First-principles data

r2SCAN gives rhombohedral Gd1 K1 O2 (No. 166) a volume of 16.6 Å³ per atom.
r²SCAN+rVV10 gives rhombohedral Sb1 Sn5 Te4 (No. 166) a volume of 30.9 Å³ per atom.
r²SCAN+rVV10 gives orthorhombic Au1 Ga1 Te2 (No. 72) a volume of 28.6 Å³ per atom.
r2SCAN gives tetragonal P3 Pd4 Sr2 (No. 119) a volume of 19.0 Å³ per atom.
HSE06 gives Al2WO6 (P-31m) a volume of 9.2 Å³ per atom.
r2SCAN predicts that monoclinic Al1 O6 Ta2 (No. 14) has a volume of 10.7 Å³ per atom.
HSE06 predicts that Ag2HgGeTe3S (Cm) has a volume of 30.2 Å³ per atom.
HSE06+D3 predicts that rhombohedral BS (boron monosulfide) (No. 160) has a volume of 13.2 Å³ per atom.
r²SCAN+rVV10 gives monoclinic Al1 Bi1 Ge2 (No. 9) a volume of 27.2 Å³ per atom.
r²SCAN+rVV10 predicts that gray antimony (Sb) has a volume of 30.7 Å³ per atom. Experimentally, it has a volume of 30.14 Å³/atom (diffraction).
r²SCANh gives monoclinic Al2 Ga1 Sb3 (No. 9) a volume of 29.0 Å³ per atom.
HSE06 predicts that rhombohedral Al1 P1 Se1 Zn1 (No. 160) has a volume of 21.7 Å³ per atom.
HSE06 gives triclinic Ca4 Hf1 N4 (No. 2) a volume of 16.8 Å³ per atom.
HSE06 gives orthorhombic Al1 Cd1 Cu1 Te3 (No. 21) a volume of 30.0 Å³ per atom.
HSE06 predicts that orthorhombic AgGaO2 (silver gallium oxide) (No. 33) has a volume of 13.8 Å³ per atom. In experiments on it, the volume is 13.59 Å³/atom (293 K, diffraction).
r2SCAN gives Hf5Si3 (P63/mcm) a volume of 18.3 Å³ per atom.
r2SCAN gives antiperovskite Ca3GeN a volume of 22.0 Å³ per atom. In experiments on Ca3GeN (Pm-3m), the volume is 21.53 Å³/atom (diffraction).
HSE06 predicts that monoclinic K1 La2 Nb1 O6 (No. 12) has a volume of 15.8 Å³ per atom.
HSE06 predicts that tetragonal ordered BeTe0.75Se0.25 (No. 115) has a volume of 20.9 Å³ per atom.
HSE06+D3 predicts that orthorhombic Se1 Si2 (No. 59) has a volume of 20.7 Å³ per atom.
r2SCAN gives orthorhombic O20 Pb7 Ti3 (No. 65) a volume of 12.9 Å³ per atom.
r2SCAN gives orthorhombic Ga3 Zr2 (No. 43) a volume of 17.9 Å³ per atom. In experiments on it, the volume is 17.85 Å³/atom (diffraction).
r2SCAN predicts that rhombohedral Na1 O13 Ti8 (No. 148) has a volume of 10.9 Å³ per atom.
r²SCAN+U predicts that monoclinic Co1 Cu2 O5 Si1 (No. 15) has a volume of 10.7 Å³ per atom.